PbHCl (P63/mmc) was studied in DFT (PBEsol), where its mass per unit volume equals 7.103 g/cc, its average nearest-neighbor distance equals 2.551 Å, its cell parameter a equals 3.935 Å, its lattice constant c equals 8.497 Å and its ⟨d_NN⟩ (Pb site, 3-fold coordination) equals 2.272 Å.
Within HSE06@PBE, a two-dimensional crystal of Sn2S3Se (remark: doubtful) is found to have an ionization potential of 6.79 eV.
CaSrTi2O6 (Amm2) was studied in PBE0, where its theoretical E_g equals 4.29 eV.
KLiTa2S6 (Cmmm) was studied in DFT (r2SCAN), where its atomic volume equals 21.2 Å³/atom.
Within r²SCAN+D3(BJ), Mo3ReS4Se4 (Pm) (-1.2% biaxial strain in the (001) plane) is found to have a density of states N(E) averaged over approximately E_F ± 0.4 eV of 0.220 states/eV per atom, an E_strain of 3.672 meV per atom and an average in-plane stress (σ_xx + σ_yy)/2 (tensile > 0) of -2.585 GPa.
NiPd (P-6m2) (on the lattice of NiCu) was studied in DFT (PBE), where its magnetic moment per atom equals 0.48 μB/atom.
D022 titanium trialuminide was studied in EAM (force field) (remark: doubtful: it relaxed to a cell whose proportions differ from the given one's by over 8%), where its bulk modulus B_0 equals 114 GPa. In experiments on it, the bulk modulus is 105.6 GPa (tI8, polycrystal, average of single-crystal constants).
Within HSEsol, a two-dimensional crystal of GeSb2Se4 (+1% uniaxial strain in its plane, at right angles to a shortest lattice vector) (remark: doubtful: the step to a band edge, which was taken from another method's bands, may not hold here) is found to have an ionization potential of 5.23 eV.
Within DFT (PBEsol), a two-dimensional crystal of ScSbSeTe2 (+1% biaxial strain in its plane) (remark: doubtful) is found to have an ionization potential of 5.14 eV.
Within GLLB-SC, Ti2Pt2GeSi (R3m) (+2% biaxial strain in the (11-20) plane, other dimensions held) (remark: doubtful) is found to have an electron effective mass m* of 0.60 mₑ.
NbW2MoSe8 (Pmm2) (+1.5% uniaxial strain along [001]) was studied in PBE+D3(BJ), where its atomic volume equals 20.3 Å³/atom.
Within hybrid DFT (HSE06), beta-BiI (C2/m) (+4.5% biaxial strain in the (001) plane) is found to have a theoretical min. direct gap of 0.767 eV. As measured, BiI (C2/m) has a band gap of 0.14 eV (ARPES on cleaved).
SiGe7 (P3m1) (-4.5% uniaxial strain along [0001], other dimensions held) was studied in GFN1-xTB (tight binding), where its E_strain equals 21.68 meV per atom and its uniaxial stress (+ tensile, − compressive) equals -6.593 GPa.
AlCu (P4/mmm) (+0.75% biaxial strain in the (001) plane) was studied in MACE-MPA-0 (machine-learned potential), where its E_strain equals 0.204 meV per atom and its average in-plane stress (σ_xx + σ_yy)/2 (tensile > 0) equals 0.335 GPa.
Within DFT (PBEsol), Ge7Si3 (R3m) (+3% biaxial strain in the (0001) plane) is found to have an average in-plane stress (σ_xx + σ_yy)/2 (tensile > 0) of 4.694 GPa.
RuCoIrPtSi8 (Pmm2) was studied in DFT (PBEsol), where its atomic volume equals 14.5 Å³/atom.